| Compound | Space group | Case | Theory | Remark | Result | expt. |
|---|---|---|---|---|---|---|
| ordered Mg₀.₄Zn₀.₆Se₀.₂S₀.₈ | I4̄m2, no. 119 | - | ensemble Monte Carlo (on r2SCAN's valleys corrected by HSE06) | - | electron v_avg from x = 0 to 50 nm under an applied field of 100 kV/cm 1.77 10⁷ cm/s; electron drift velocity under an applied field of 100 kV/cm 1.79 10⁷ cm/s | - |
| NiAsO3 | P-31m | temperature: 300, grain: 50 | r2SCAN+U | - | four-phonon scattering fraction for heat-carrying modes at room temperature from the Boltzmann transport equation with r2SCAN+U 3.3 %; r2SCAN+U BTE phonon MFP at 50% thermal conductivity accumulation at room temperature 88.2 nm; fraction of bulk lattice thermal conductivity retained at a grain size of 50 nm (300 K, r2SCAN+U) 40.1 % | - |
| RuC₄O₄ | Ibam, no. 72 | - | r2SCAN+rVV10 | - | V/N 15.0 Å³/atom | RuC4O4 (P21/c): volume = 15.82 Å³/atom (293 K, diffraction) |
| TbPt2Cu3 | P6/mmm | - | r2SCAN, with independent particles | - | extinction coefficient k of the film at 365 nm 2.57; n (film, λ = 365 nm) 1.80 | - |
| intermetallic Ca₃Au₂Bi₂ (041) | Cmmm, no. 65 | - | PBEsol | - | electron work function 3.39 eV | - |
| La₂B₈O₁₅ | P2/c, no. 13 | - | r2SCAN | - | crystal density 4.62 g/cc; energy relative to competing phases 10 meV per atom; cohesive energy per atom 6.90 eV per atom | - |
| scandium bismuth sulfide (Sc₄BiS₂) | Cmcm, no. 63 | - | r2SCAN | - | calculated E_gap 0.00 eV | - |
| ordered Mg₀.₅Cd₀.₅Te₀.₅Se₀.₅ | R3m, no. 160 | - | r2SCAN+rVV10 | - | crystal density 4.69 g/cc; energy relative to competing phases 72 meV per atom; cohesive energy per atom 3.01 eV per atom | - |
| Cs2P2S6 | Immm | - | Boltzmann equation in r2SCAN+rVV10 | - | wave-like tunneling fraction of the lattice thermal conductivity at room temperature from the Boltzmann transport equation with r2SCAN 10.87 %; max/min LTC anisotropy at room temperature (DFT-r2SCAN + BTE) 2.11; worst-direction phonon thermal conductivity kph at room temperature (Boltzmann transport, r2SCAN) 0.51 W m⁻¹ K⁻¹; r2SCAN BTE mode-averaged phonon linewidth normalized by frequency at room temperature 4.27 %; average κL at room temperature (BTE, r2SCAN) 0.78 W m⁻¹ K⁻¹ | - |
| Ca₃BN₃ | P4/mmm, no. 123 | - | r2SCAN's bands fitted to HSE06's (with spin-orbit coupling) | - | SOC-included HSE06 gap of the input bands 1.41 eV | - |
| Li2CaGeO4 | I-42m | - | r2SCAN | - | phonon thermal conductivity κph in the direction where it is highest, from the Boltzmann equation with r2SCAN at room temperature 8.77 W m⁻¹ K⁻¹ | - |
| neodymium copper telluride (NdCuTe₂) | P2₁/c, no. 14 | (111̄) face | r2SCAN | - | surface formation energy 0.32 J/m^2 | - |
| ZnHfN2 | P3m1 | temperature: 600, carriers: electrons, doping: 19 | AMSET, without screening, in r2SCAN with spin-orbit coupling | - | AMSET-calculated electron mobility μe at 600 K 8 cm²/(V s); Seebeck coefficient calculated with AMSET at 600 K and an electron concentration of 10¹⁹ cm⁻³ -550 uV/K; maximum n-type power factor at 600 K (AMSET) 24.5 μW/(cm K²) | - |
| ilmenite NaBiO₃ | R3̄, no. 148 | - | Boltzmann equation in r2SCAN | - | wave-like tunneling fraction of the lattice thermal conductivity at room temperature from the Boltzmann transport equation with r2SCAN 3.95 %; max/min LTC anisotropy at room temperature (DFT-r2SCAN + BTE) 2.70; worst-direction phonon thermal conductivity kph at room temperature (Boltzmann transport, r2SCAN) 2.41 W m⁻¹ K⁻¹; r2SCAN BTE mode-averaged phonon linewidth normalized by frequency at room temperature 2.13 %; orientationally averaged κ_lat at room temperature from r2SCAN 5.13 W m⁻¹ K⁻¹ | - |
| PbS2 | Fd-3m | - | HSE06 | - | calculated direct band gap 1.10 eV; calculated Eg (with SOC) 1.04 eV | - |
| intermetallic NaAu₄In₂ | I4/mcm, no. 140 | - | isotropic Eliashberg theory in r2SCAN | - | r2SCAN superconducting transition temperature from isotropic Eliashberg theory 1.0 K | - |
| strontium gallium tantalum oxide (Sr₂GaTaO₆) | I4/m, no. 87 | - | Boltzmann equation in the hybrid HSE06 | - | relative coherence contribution to the lattice thermal conductivity at room temperature (BTE, HSE06) 13.94 %; κL anisotropy (max/min) at room temperature from the HSE06 phonon BTE 1.24; HSE06-BTE phonon thermal conductivity at room temperature, minimised over all directions 3.75 W m⁻¹ K⁻¹; mean ratio of phonon linewidth to phonon frequency at room temperature from the Boltzmann equation with HSE06 force constants 3.36 %; average lattice thermal conductivity at room temperature (HSE06) 4.05 W m⁻¹ K⁻¹ | - |
| Li₃SbO₄ | P2/c, no. 13 | - | HSE06 | - | calculated E_gap 5.15 eV | - |
| NbSeSCl₂ | C2/m, no. 12 | - | HSE06 | - | calculated E_gap 2.00 eV | - |
| intermetallic CaBi₂ (010) | Cmcm, no. 63 | - | r2SCAN+rVV10 | - | electron work function 3.56 eV | - |
| crednerite CuMnO₂ | - | temperature: 300 | HSE06 | without scattering by spins | lattice contribution to the thermal conductivity at room temperature, maximum over all directions (Boltzmann transport, HSE06) 32.51 W m⁻¹ K⁻¹; Tr(κL)/3 of the isotope-pure crystal at room temperature from the phonon Boltzmann equation with HSE06 24.81 W m⁻¹ K⁻¹; aa component of the lattice thermal conductivity tensor at room temperature (phonon Boltzmann equation, DFT-HSE06) 9.71 W m⁻¹ K⁻¹; b-axis lattice thermal conductivity at room temperature (HSE06, phonon BTE) 32.51 W m⁻¹ K⁻¹; component of the lattice thermal conductivity tensor along c at room temperature (DFT-HSE06, BTE) 30.84 W m⁻¹ K⁻¹ | - |
| manganese oxide (Mn₅O₈) | C2/m, no. 12 | - | HSE06 | - | phonon MFP at 50% of cumulative κL at room temperature from the HSE06 Boltzmann transport equation 49.1 nm; relative contribution of four-phonon processes to the scattering of heat-carrying modes at room temperature, from the Boltzmann transport equation with HSE06 5.5 %; κL/κL,bulk for a grain size of 50 nm (HSE06, 300 K) 49.2 % | - |
| intermetallic CoIn | P4/nmm, no. 129 | gap: HSE06 | Meep, on PBEsol | - | reticle-induced offset in best focus between two pitches 18.9 nm; image contrast of the mask's dense lines 94.2 % | - |
| double perovskite Ba₂MnWO₆ | - | - | r2SCAN+U with independent particles and r2SCAN+U's gap, where absorption reaches 1 per μm | - | E(α = 1 μm⁻¹) 2.63 eV | - |
| Cu2InBS4 | I-4 | - | r2SCAN | - | magnetic moment 0.00 μ_B/atom | - |
| InGeTe | R3̄m, no. 166 | - | HSE06 | - | calculated direct band gap 0.19 eV; calculated Eg (with SOC) 0.09 eV; crystal density 5.29 g/cc; energy relative to competing phases 38 meV per atom | - |
| Cu₂InBSe₄ | I4̄2m, no. 121 | - | r2SCANh | - | calculated direct band gap 0.76 eV; calculated Eg (with SOC) 0.70 eV; crystal density 5.81 g/cc; energy relative to competing phases 27 meV per atom | - |
| copper mercury indium telluride (CuHgInTe₃) | C222₁, no. 20 | - | HSE06+D3 | - | V/N 30.4 Å³/atom | - |
| kravtsovite (PdAg₂S) | - | - | r2SCAN | - | formation energy per atom -0.20 eV per atom | - |
| Heusler Co2HfSn | Fm-3m | - | phonons alone in PBEsol, with the spins held in order, at 300 K | - | phonon-limited electron MFP at room temperature 10.3 nm; phonon-limited electrical resistivity at room temperature 27.31 μΩ·cm | - |
| gadolinium indium oxide (Gd₃InO₆) | Ia3̄, no. 206 | (111) face | r2SCAN | - | surface formation energy 0.92 J/m^2 | - |
| calcium manganese oxide (Ca₂Mn₃O₈) | C2/m, no. 12 | - | r2SCAN+U | - | r2SCAN+U BTE phonon MFP at 50% thermal conductivity accumulation at room temperature 65.6 nm; four-phonon scattering fraction for heat-carrying modes at room temperature from the Boltzmann transport equation with r2SCAN+U 2.6 % | - |